Calculated properties

[PBE0] K2CuAs (Cmcm), -0.75% biaxial strain in the (001) plane: computed minimum direct energy gap = 2.570 eV
[HSE06@PBE] tantala (I4/mmm, No. 139): computed minimum direct energy gap = 3.436 eV [measured: Ta2O5 (Amm2): band gap = 4.0 eV (powder, diffuse reflectance)]
[PBE] ordered Sc₀.₅Ga₀.₂₅Al₀.₂₅N (P3m1, No. 156), at 3 GPa: computed minimum direct energy gap = 2.675 eV
[LDA] sodium lanthanum molybdenum oxide NaLaMoO₅ (P4/nmm, No. 129), at 3 GPa: computed minimum direct energy gap = 3.069 eV
[HSE06] lead zirconium titanium oxide Pb₃ZrTi₂O₉ (Pm, No. 6), -1% uniaxial strain along [010]: computed minimum direct energy gap = 3.533 eV
[optB86b-vdW] K₄PCl (P6̄m2, No. 187): computed minimum direct energy gap = 0.538 eV
[r²SCAN] ordered BaZr₀.₅Ti₀.₅O₃ (Fm3̄m, No. 225): computed minimum direct energy gap = 2.808 eV
[GLLB-SC] selenium (P3₁21, No. 152): computed minimum direct energy gap = 0.926 eV [measured: smallest direct gap = 1.95 eV (at an unstated temperature)]
[HSE06@PBE] Mg3ZnO4 (Pm-3m), +1% biaxial strain in the (001) plane: computed minimum direct energy gap = 4.732 eV
[PBEsol] wurtzite gallium phosphide: computed minimum direct energy gap = 1.298 eV [measured: GaP (P63mc): band gap = 2.19 eV (nanostructure, film, 10 K, photoluminescence excitation)]
[r²SCAN] gallium aluminum antimonide Ga₂AlSb₃ (Pm, No. 6), -1% uniaxial strain along [001]: computed minimum direct energy gap = 0.635 eV
[PBE] RbSrLaWO₆ (F4̄3m, No. 216): computed minimum direct energy gap = 2.574 eV
[HSE06@PBE] BaHfO₂F₂ (R3m, No. 160): computed minimum direct energy gap = 6.356 eV
[PBE] ordered WS₁.₂₅Se₀.₇₅ (P3m1, No. 156): computed minimum direct energy gap = 1.223 eV
[GW (G0W0@PBEsol)] scandium aluminum nitride Sc₂AlN₃ (P3̄m1, No. 164): computed minimum direct energy gap = 3.041 eV
[GW (G0W0@LDA)] rhombohedral BTO (R3m, No. 160), +2% uniaxial strain along [0001]: computed minimum direct energy gap = 5.010 eV [measured: unstrained BaTiO3 (tetragonal, P4mm): smallest direct gap = 3.05 eV (single crystal, 298 K, from k^2 extrapolation, optical absorption edge)]
[HSE06@PBE] ordered Mg₀.₃₇₅Zn₀.₆₂₅S (Pm, No. 6), -1% biaxial strain in the (100) plane: computed minimum direct energy gap = 3.556 eV
[HSE06@PBE] SnGe3Se4 (Pm): computed minimum direct energy gap = 1.354 eV
[PBEsol] strontium tin titanium oxide Sr₃SnTi₂O₉ (Cmmm, No. 65): computed minimum direct energy gap = 2.554 eV
[r²SCAN] lutetium yttrium aluminum oxide LuYAl₂O₆ (R32, No. 155), at 1.5 GPa: computed minimum direct energy gap = 5.957 eV
[PW91] cubic perovskite PTO: computed minimum direct energy gap = 1.665 eV
[GFN1-xTB (tight binding)] W3MoS3Se5 (P3m1): computed minimum direct energy gap = 1.171 eV
[GW (G0W0@PBE)] B1 aluminum nitride: computed minimum direct energy gap = 7.313 eV [measured: AlN (F-43m): smallest direct gap = 5.93 eV (film, spectroscopic ellipsometry)]
[HSE06] Al₃In₂GaSe₆Te₃, two-dimensional structure: computed minimum direct energy gap = 1.805 eV